Calculated properties

formula; symmetry; case; method; remark; maximum zone-center phonon frequency (no LO-TO splitting) [cm⁻¹]; experiment
MoFe₄; I4/m, no. 87; -; PBEsol; without LO-TO splitting; 304; -
WAs2; P-6m2; -; BEEF-vdW; without LO-TO splitting; 300; -
TiPd₂; I4/mmm, no. 139; -; PBEsol; without LO-TO splitting; 214; -
CSi₃; C2/m, no. 12; -; r2SCAN; without LO-TO splitting; 794; -
Ba₂Mg; I4/mmm, no. 139; lattice parameters set to Ba₂Al values; HSE06; without LO-TO splitting; 172; -
kesterite Cu2ZnSnSe4; I-4; at 4.5 GPa; PBEsol; without LO-TO splitting; 244; Cu2ZnSnSe4 (I-4) at ambient pressure: highest zone-centre phonon 236 cm⁻¹ (powder, Raman)
RuIn₃; P4₂/mnm, no. 136; +2% equibiaxial strain in (110), other strain components zero; PBEsol; without LO-TO splitting; 241; -
ordered AlP₀.₂₅As₀.₇₅; Pmm2, no. 25; ε_[001] = -4.5%, uniaxial; PBEsol; without LO-TO splitting; 420; -
Cd₂HgZn₃S₆; P3m1, no. 156; -; PET-MAD-S 1.6+D3(BJ) (machine-learned potential); without LO-TO splitting; 351; -
InGa2AlAs4; I-4; -; PET-OMAD-S (machine-learned potential); without LO-TO splitting; 331; -
LiTaRuGe; F4̄3m, no. 216; -; PET-OMat-S (machine-learned potential); without LO-TO splitting; 427; -
Li₂AlRhO₄; P2/m, no. 10; -; PET-OMat-S (machine-learned potential); without LO-TO splitting; 602; -